| Crystal | Space group | System | experimental value | Theory | Remark | Result |
|---|---|---|---|---|---|---|
| Sr2TiMnO6 | P4/mmm | - | - | AM05 | not the ground state | maximum site-projected spin moment 2.486 μB |
| Rb2NiTe2 | Immm | +1% uniaxial strain along [010] | - | MACE-MPA-0 (machine-learned potential) | - | minimum optical phonon frequency ω_min at the Γ point (imaginary modes negative) 43.31 cm-1 |
| Ba₂HfNbO₆ | No. 123 | - | - | DFT-PBEsol | - | formation enthalpy -3.2 eV per atom |
| C₃Si₂ | No. 160 | -3% biaxial strain in the (11-20) plane | - | DFT-PBEsol | doubtful: the gap is so narrow that the bands may be crossed or inverted | calculated energy gap 0.0 eV |
| hexagonal gallium(III) nitride | - | +2.4% biaxial strain in the (0001) plane | - | GFN1-xTB (tight binding) | - | strain energy Es 9.562 meV atom⁻¹; mean in-plane stress σ∥ (positive = tensile) 4.709 GPa |
| SnSSe | No. 164 | on the lattice of MoSSe | SnSSe (alloy, P-3m1): band gap = 1.59 eV (nanostructure, diffuse reflectance) | hybrid DFT (HSE06) | - | calculated energy gap 0.0 eV |
| GeSiO₄ | No. 65 | -1% biaxial strain in the (100) plane | - | PET-MAD-S 1.6+D3(BJ) (machine-learned potential) | - | volume 8 A^3/atom |
| wurtzite boron nitride | - | - | - | MS2 | doubtful: it includes the strain energy of another functional's geometry | energy relative to the P63/mmc phase 32.92 meV atom⁻¹ |
| Na₄Cl₃Br | No. 139 | - | - | PW91 | - | conduction-band effective mass 0.38 m_0 |
| ZrWO5 | Amm2 | - | - | DFT (r2SCAN) | - | hole conductivity effective mass (directional harmonic mean) 2.644 m_0 |
| CaMgF₄ | No. 65 | +3.6% uniaxial strain along [100] | - | DFT (LDA) | - | strain energy Es 7.301 meV atom⁻¹; uniaxial stress (+ tensile, − compressive) 5.024 GPa |
| Pb₄S₃Se | No. 166 | -2.4% uniaxial strain along [0001] | - | DFT-PBEsol | - | strain energy Es 2.381 meV atom⁻¹; uniaxial stress (+ tensile, − compressive) -1.139 GPa |
| Zn₂STe | No. 156 | -2.25% biaxial strain in the (11-20) plane | - | PBE+D3(BJ) | doubtful: the gap is so narrow that the bands may be inverted | conduction-band effective mass 0.15 m_0 |
| hexagonal diamond Si | P63/mmc | -0.75% biaxial strain in the (0001) plane | - | MACE-MPA-0 (machine-learned potential) | - | minimum optical phonon frequency ω_min at the Γ point (imaginary modes negative) 134.8 cm-1 |
| SiGe | No. 51 | +3% biaxial strain in the (010) plane | Si0.5Ge0.5 (diamond-type random alloy, Fd-3m): highest zone-centre phonon = 490 cm⁻¹ (film, 300 K, Raman scattering) | DFT-PBEsol | without LO-TO splitting | maximum zone-center phonon frequency (no LO-TO splitting) 439 cm-1 |
| NaAsNF | R3m | - | - | DFT (r2SCAN) | - | formation enthalpy -1.0 eV per atom |